Task: estimate the r2SCAN result for Sr3Sc2O5S (space group No. 123) (biaxial ε∥ = +0.75%, (001) plane).
Answer: volume 16.4 Å³/atom

Q: What does HSE06 give for BaBiO2I (space group I4mm) (+4.5% shear strain between [100] and [001])?
A: The calculated smallest direct gap is 3.152 eV.

Q: What does HSE06 give for In2Al (space group No. 140) (remark: without LO-TO splitting)?
A: The highest zone-center phonon is 310 cm-1.

In experiments on unstrained KNbO3 (P4mm), the volume is 12.98 Å³/atom (diffraction).
Q: What does r2SCAN give for tetragonal perovskite potassium niobate (uniaxial strain ∥ [001]: +1%)?
A: The volume is 13.1 Å³/atom.

Task: estimate the vdW-DF-cx result for Ga3NPAs (space group No. 156) (remark: doubtful: it includes the strain energy of another functional's geometry).
Answer: formation energy -0.22 eV/atom

Task: estimate the PET-OMAD-S (machine-learned potential) result for Mg2Hg4Se5S (space group No. 8).
Answer: formation energy -0.54 eV/atom

Q: What does PBEsol give for ZrTi3Si4 (space group No. 8) (uniaxial strain ∥ [100]: +1%) (remark: without LO-TO splitting)?
A: The highest zone-center phonon is 469 cm-1.

Task: estimate the SevenNet-l3i5 (machine-learned potential) result for CaSc2Au3 (space group No. 123).
Answer: elastic constant C44 25.07 GPa, Poisson's ratio (Hill average) 0.366, longitudinal speed of sound in a polycrystal 3.488 km/s, transverse speed of sound in a polycrystal 1.604 km/s and elastic Debye temperature 194.3 K

Q: What does GW (G0W0@HSE06) give for MgBe2ZnS4 (space group No. 111) (biaxial ε∥ = +2%, (001) plane)?
A: The calculated smallest direct gap is 4.956 eV.

Task: estimate the r2SCAN result for Zr3Ti3Ga2P (space group P-62m).
Answer: resistivity at 300 K 39.2 μΩ cm

Task: estimate the PET-MAD-S 1.6 (machine-learned potential) result for Au2AgIn (space group No. 123).
Answer: formation energy -0.13 eV/atom

Task: estimate the GFN1-xTB (tight binding) result for h-boron nitride (uniaxial strain ∥ [1-100]: +3.6%).
Answer: energy relative to the unstrained cell 27.41 meV/atom and uniaxial stress, positive in tension 25.83 GPa